First-principles data

formula, symmetry, case, theory, volume [Å³/atom], experimental value
Sr2Pt3AuSn4, P-4m2, -, PBEsol, 23.1, -
cubic Hf3N4, I-43d, +2.4% uniaxial strain along [111], PET-OMat-S (machine-learned potential), 10.9, unstrained Hf3N4 (I-43d): volume = 10.75 Å³/atom (diffraction)